Computed values

compound  space group  system  observed  functional  remark  result
trigonal Zn2CdTe3  P3m1, trigonal  at 2 GPa  -  PBE  -  lattice parameter a 4.386 Å; length of lattice vector c 10.83 Å; crystallographic density Dx 5.763 g/cm^3; mean nearest-neighbour distance 2.660 Å; average Cd-site bond length (4 nearest neighbors) 2.773 Å
demicheleite-(Br) (BiSBr)  -  -  a = 8.155, b = 4.064, c = 9.86 Å (powder X-ray diffraction, on the paper's own axes), density = 6.83 g/cm³ (298 K, X-ray)  PBE+D3(BJ)  -  lattice parameter a 8.153 Å; b 4.054 Å; length of lattice vector c 9.730 Å; crystallographic density Dx 6.629 g/cm^3; mean nearest-neighbour distance 2.769 Å; shortest bond length from Bi to its first coordination sphere 2.630 Å
trigonal CdGeNBi  P3m1, trigonal  at 2 GPa  -  PBE  -  lattice parameter a 3.977 Å; length of lattice vector c 6.816 Å; crystallographic density Dx 7.258 g/cm^3; mean nearest-neighbour distance 2.192 Å; average Bi-site bond length (4 nearest neighbors) 2.800 Å
zinc blende HgSe  F-43m, cubic  -  a = 6.08 Å, density = 8.38 g/cm³  r2SCAN  -  lattice parameter a 6.184 Å; crystallographic density Dx 7.854 g/cm^3; mean nearest-neighbour distance 2.678 Å; shortest bond length from Hg to its first coordination sphere 2.678 Å; distance from mercury to the furthest atom in its first coordination sphere 2.678 Å
Mn3TeO6  R-3  -  a = 8.867, c = 10.673 Å (rhombohedral, ceramic, hexagonal setting, diffraction), density = 5.19 g/cm³ (Mg3TeO6 type, pycnometry)  PBEsol  not the ground state  lattice parameter a 8.825 Å; length of lattice vector c 10.69 Å; crystallographic density Dx 5.366 g/cm^3; mean nearest-neighbour distance 1.994 Å
orthorhombic Ti3Ba4O10  Cmce, orthorhombic  uniaxial strain ε = -1.5% along [010]  -  PBEsol  -  lattice parameter a 5.651 Å; b 5.566 Å; length of lattice vector c 29.29 Å; crystallographic density Dx 6.149 g/cm^3; mean nearest-neighbour distance 2.141 Å; shortest bond length from Ba to its first coordination sphere 2.730 Å
Ti2TaNbRu4  P4/mmm  +1.6% biaxial strain in the (001) plane  -  PBEsol  -  lattice parameter a 3.110 Å; length of lattice vector c 12.36 Å; crystallographic density Dx 10.75 g/cm^3; mean nearest-neighbour distance 2.667 Å; shortest bond length from Ti to its first coordination sphere 2.637 Å; distance from titanium to the furthest atom in its first coordination sphere 2.673 Å
tetragonal NbYO4  P-4m2, tetragonal  -  NbYO4 (β-fergusonite, C2/c): density = 5.57 g/cm³ (calculated from cell)  r2SCAN  -  lattice parameter a 3.570 Å; length of lattice vector c 5.396 Å; crystallographic density Dx 5.937 g/cm^3; mean nearest-neighbour distance 2.092 Å
trigonal SnVSe4  P3m1, trigonal  at 1.5 GPa  -  PBE+D3(BJ)  -  lattice parameter a 3.618 Å; length of lattice vector c 11.53 Å; crystallographic density Dx 6.169 g/cm^3; mean nearest-neighbour distance 2.599 Å; average V-site bond length (6 nearest neighbors) 2.533 Å
monoclinic ordered Hf0.25Zr0.25Ti0.5GeSi  C2, monoclinic  uniaxial strain ε = +1.2% along [100]  -  PBEsol  -  lattice parameter a 8.946 Å; b 8.549 Å; length of lattice vector c 4.985 Å; crystallographic density Dx 6.693 g/cm^3; mean nearest-neighbour distance 2.644 Å; shortest bond length from Hf to its first coordination sphere 2.662 Å
tetragonal PbSiS4  I-4, tetragonal  at 3 GPa  -  PBEsol  -  lattice parameter a 5.231 Å; length of lattice vector c 9.753 Å; crystallographic density Dx 4.524 g/cm^3; mean nearest-neighbour distance 2.183 Å; shortest bond length from Pb to its first coordination sphere 2.515 Å; distance from lead to the furthest atom in its first coordination sphere 2.515 Å
orthorhombic SnTiO4  Pnc2, orthorhombic  -  -  PBE  -  lattice parameter a 5.105 Å; b 4.700 Å; length of lattice vector c 5.755 Å; crystallographic density Dx 5.546 g/cm^3; mean nearest-neighbour distance 1.928 Å; shortest bond length from O to its first coordination sphere 1.856 Å